Computed values

DFT (r2SCAN) run on MoKrCl3 (P63/mmc) finished: magnetic moment = 0.0 μB/atom
r²SCAN+rVV10 run on TlPrHgTe₃ (Cmcm) (remark: 4f moments left out) finished: magnetic moment = 0.0 μB/atom
DFT (r2SCAN) run on KAl₂F₇ (P4/mbm) finished: magnetic moment = 0.0 μB/atom
DFT (r2SCAN) run on infinite-layer EuNiO₂ finished: magnetic moment = 1.4 μB/atom
r²SCAN+U+rVV10 run on LiFePO₄ (Cmcm) finished: magnetic moment = 0.0 μB/atom [experimental value: LiFePO4 (orthorhombic olivine, Pnma): saturation moment per atom = 0.6286 μB (single crystal, in a saturating field, 5 K, pulsed-field magnetization)]
DFT (r2SCAN) run on CaLaCuS₃ (Pmmn) finished: magnetic moment = 0.0 μB/atom
DFT (r2SCAN) run on Cs₃NiGe₅ (R32) finished: magnetic moment = 0.0 μB/atom
DFT-PBE run on Ca3CrN3 (Cmcm) finished: magnetic moment = 0.0 μB/atom
r²SCAN+D4 run on (S₂F₃)(AsF₆) (P1) finished: magnetic moment = 0.0 μB/atom
hybrid DFT (HSE06) run on KInTe2 (I-42d) finished: magnetic moment = 0.0 μB/atom
HSEsol run on MgZn₂BeTe₄ (I4̄) finished: magnetic moment = 0.0 μB/atom
DFT (r2SCAN) run on Rh₈P₃ (Pm3̄m) finished: magnetic moment = 0.0 μB/atom
r²SCAN+rVV10 run on Ag2ReCl6 (I4/m) finished: magnetic moment = 0.0 μB/atom
r²SCAN+rVV10 run on Zr₂Te₄O₁₁Cl₂ (P1̄) finished: magnetic moment = 0.0 μB/atom
DFT (r2SCAN) run on cubic SrCoO₃ finished: magnetic moment = 0.6 μB/atom [experimental value: net moment = 0.5 μB/atom (on a bulk sample)]
r²SCAN+rVV10 run on Cs₂KInCl₆ (Fm3̄m) finished: magnetic moment = 0.0 μB/atom
DFT-PBEsol run on CoIr₂Zn (P6̄m2) finished: magnetic moment = 0.0 μB/atom
DFT (r2SCAN) run on LiLuS₂ (R3̄m) finished: magnetic moment = 0.0 μB/atom
r²SCANh run on RbTaO3 (Pm-3m) finished: magnetic moment = 0.0 μB/atom
r²SCAN+U run on RbFeF₄ (I4₁/a) finished: magnetic moment = 0.0 μB/atom
DFT (r2SCAN) run on ThZnSnO (P4/nmm) finished: magnetic moment = 0.0 μB/atom
DFT (r2SCAN) run on KHg4Sb3 (R-3m) finished: magnetic moment = 0.0 μB/atom
DFT (r2SCAN) run on CsAu4 (Cmcm) finished: magnetic moment = 0.0 μB/atom
DFT-PBEsol run on alpha-quartz BeF₂ (P3₁21) finished: magnetic moment = 0.0 μB/atom